Boltzmann equation in the hybrid HSE06 gives CsCuTe2SeS [P212121] (temperature: 300) a mean width of the phonons, as a share of their frequency, at 300 K by the Boltzmann equation in HSE06 of 8.11 %. r2SCAN predicts that calcium [Im-3m] has a volume of 43.2 Å³/atom. Measurements on Ca (Fm-3m) find a volume of 43.93 Å³/atom (298 K, diffraction). r2SCAN predicts that NiPt6I14 [Cmce] has a largest atomic moment of 1.30 μB, a magnetisation of 0.00 T and a lead of parallel spins over the best other order of -11 meV per magnetic atom. Boltzmann equation in PET-OMat, on a structure that the potential relaxed and DFT didn't predicts that EuTa2WSe6 [P-6] (temperature: 300) has a mean lattice thermal conductivity at 300 K by the Boltzmann equation in a learned potential of 5.41 W/(m K), a lattice thermal conductivity in its best direction at 300 K by the Boltzmann equation in a learned potential of 6.90 W/(m K), a lattice thermal conductivity in its worst direction at 300 K by the Boltzmann equation in a learned potential of 2.44 W/(m K), a ratio of the best direction's lattice thermal conductivity to the worst's at 300 K by the Boltzmann equation in a learned potential of 2.82, a mean lattice thermal conductivity with one isotope of each element at 300 K by the Boltzmann equation in a learned potential of 5.52 W/(m K) and a mean width of the phonons, as a share of their frequency, at 300 K by the Boltzmann equation in a learned potential of 0.52 %. PBEsol predicts that Fe3NiP10Se2 [P-1] has a density of 4.92 g/cm³, an energy above competing phases of 34 meV/atom and a states at Fermi level of 0.02 per eV per atom. r2SCAN predicts that spinel MgRh2O4 has a calculated least direct gap of 1.58 eV. linear response in r²SCAN predicts that ZrSi2-type titanium digermanide (spin-orbit: if heavy) has an electron-phonon coupling λ of 0.22. r2SCAN gives BeGaHfN3 [Cc] a largest coupling of a longitudinal thickness vibration of 17.0 %, a largest longitudinal piezoelectric strain coefficient of 17.0 pC/N, a largest longitudinal piezoelectric stress coefficient of 2.46 C/m², a largest transverse coefficient e31,f of a clamped film of 1.88 C/m², a largest longitudinal piezoelectric voltage coefficient of 99.7 mV m/N and a largest harvesting figure e31,f²/ε of 23.3 GPa. r2SCAN gives the (2-1-12) surface of SrSiTeO6 [P312] an ionization energy of 6.54 eV. the Boltzmann equation for a metal (on r²SCAN's electron-phonon coupling, with PBEsol's spin-orbit correction) gives ScHfN2 [P4/mmm] (spin-orbit: if heavy) a phonon-limited resistivity at 300 K of 10.21 μΩ cm, a phonon-limited resistivity at 300 K along the best direction in r2SCAN, with any correction for spin-orbit coupling of 9.68 μΩ cm, a ratio of the highest to the lowest resistivity by direction in r2SCAN, with any correction for spin-orbit coupling of 1.09, a mean free path of electrons at 300 K in r2SCAN, with any correction for spin-orbit coupling of 11.0 nm, a Drude lifetime of the electrons at 300 K in r2SCAN, with any correction for spin-orbit coupling of 10.3 fs and a resistivity at 300 K of a square wire 8 nm wide in r2SCAN, with any correction for spin-orbit coupling of 19.1 μΩ cm. r2SCAN predicts that FeBeGe [I4mm] has a bulk modulus of 189 GPa. r2SCAN predicts that the L12 TiNi3(221) surface [Pm-3m] (nonmagnetic calculation) has a surface energy of 2.62 J/m2. HSE06 with spin-orbit coupling where it matters, at 300 K predicts that Sn5PoTe4 [I4/m] (carriers: electrons) has a density-of-states mass of the electrons in HSE06 of 1.08 mₑ. r²SCAN+rVV10 gives AlNbO3 [P-6m2] a calculated Kane energy of the transition across the least direct gap of 2.62 eV. Meep, on r²SCAN+rVV10 with the gap of HSE06 gives ZnIn2SnN4 [Pmn21] a wire-grid extinction ratio at 193 nm of 46.5 dB and a wire-grid transmittance at 193 nm of 28 %. HSE06 predicts that Pb5Cu2Se6 [R-3m] has a calculated least direct gap of 0.42 eV, a density of 7.95 g/cm³ and an energy above competing phases of 11 meV/atom. the study of a defect in DD-RSH-CAM (in r²SCAN's lattice) predicts that a substitutional nitrogen impurity at the sulfur site (N_S) in zincblende zinc sulfide has a defect's donor level by DD-RSH-CAM, below the conduction-band bottom of 3.50 eV, a defect's acceptor level by DD-RSH-CAM, above the valence-band top of 0.90 eV and a defect's deepest level by DD-RSH-CAM, from the nearer band edge of 0.90 eV. optB86b-vdW gives Ag2Bi4WO10 [Pc] a volume of 14.9 Å³/atom. HSE06 gives Ag2MgGeS4 [Pc] a calculated least direct gap of 2.57 eV. Boltzmann equation in PET-OMat, on a structure that the potential relaxed and DFT didn't gives CuPdO2 [I4122] (temperature: 300) a mean width of the phonons, as a share of their frequency, at 300 K by the Boltzmann equation in a learned potential of 0.91 %, a share of the lattice thermal conductivity that is tunnelling between modes at 300 K by the Boltzmann equation in a learned potential of 1.02 %, a share of the heat-carrying phonons' scattering that is by four-phonon collisions at 300 K by the Boltzmann equation in a learned potential of 11.1 % and a free path beyond which half of the heat is carried at 300 K by the Boltzmann equation in a learned potential of 105.3 nm. r2SCAN gives Ag6SF2 [P-31m] a formation energy of -0.55 eV/atom. Boltzmann equation in PET-MAD, on a structure that the potential relaxed and DFT didn't predicts that In2Te4S [P-1] (temperature: 300) has a share of the lattice thermal conductivity that is tunnelling between modes at 300 K by the Boltzmann equation in a learned potential of 7.00 %, a share of the heat-carrying phonons' scattering that is by four-phonon collisions at 300 K by the Boltzmann equation in a learned potential of 12.0 %, a free path beyond which half of the heat is carried at 300 K by the Boltzmann equation in a learned potential of 20.1 nm, a lattice thermal conductivity along a at 300 K by the Boltzmann equation in a learned potential of 0.80 W/(m K), a lattice thermal conductivity along b at 300 K by the Boltzmann equation in a learned potential of 2.99 W/(m K) and a lattice thermal conductivity along c at 300 K by the Boltzmann equation in a learned potential of 0.49 W/(m K). r2SCAN predicts that HfTi3Ir4GeSb3 [R3m] has a density of 11.00 g/cm³, an energy above competing phases of 37 meV/atom, a cohesive energy of 5.92 eV/atom and a states at Fermi level of 0.73 per eV per atom. PBEsol predicts that Zr4RhN2 [I4/mmm] has a formation energy of -1.34 eV/atom. r2SCAN predicts that ZnMoO4 [P-1] (temperature: 300) has a lattice thermal conductivity in its best direction at 300 K by the Boltzmann equation in r2SCAN of 1.37 W/(m K), a mean lattice thermal conductivity with one isotope of each element at 300 K by the Boltzmann equation in r2SCAN of 1.28 W/(m K), a share of the heat-carrying phonons' scattering that is by four-phonon collisions at 300 K by the Boltzmann equation in r2SCAN of 26.2 %, a free path beyond which half of the heat is carried at 300 K by the Boltzmann equation in r2SCAN of 13.4 nm, a lattice thermal conductivity along a at 300 K by the Boltzmann equation in r2SCAN of 1.33 W/(m K) and a lattice thermal conductivity along b at 300 K by the Boltzmann equation in r2SCAN of 1.29 W/(m K). r2SCAN predicts that LiSnSb [P4/nmm] has a formation energy of -0.28 eV/atom. r2SCAN predicts that C14 Laves phase TmRu2 (nonmagnetic calculation) has a volume of 17.1 Å³/atom. PBEsol, for the best-conducting or the mean polarisation gives CuZnSe2 [R3m] (wavelength: 633, thickness: 10) an energy of the lowest plasmon for the best-conducting or the mean polarisation of 1.89 eV. DD-r²SCANH with spin-orbit coupling gives cristobalite-type BAsO4 [I-4] an excess of the least direct gap over the band gap by DD-r2SCANH of 0.41 eV. r²SCAN's bands fitted to HSE06's (with spin-orbit coupling) predicts that HfSn2Se4 [Pbam] (temperature: 900, bands: hse06, carriers: electrons, doping: 19) has a band gap of the bands used, in HSE06 with spin-orbit coupling of 1.27 eV. Boltzmann equation in r²SCAN gives chalcopyrite beryllium silicon nitride (temperature: 300) a mean lattice thermal conductivity in r2SCAN at 300 K of 179.0 W/(m K), a lattice thermal conductivity in its worst direction at 300 K by the Boltzmann equation in r2SCAN of 166.30 W/(m K), a ratio of the best direction's lattice thermal conductivity to the worst's at 300 K by the Boltzmann equation in r2SCAN of 1.23, a mean width of the phonons, as a share of their frequency, at 300 K by the Boltzmann equation in r2SCAN of 0.15 % and a share of the lattice thermal conductivity that is tunnelling between modes at 300 K by the Boltzmann equation in r2SCAN of 0.35 %. r2SCAN gives V6CoSi [Pm-3] a formation energy of -0.30 eV/atom.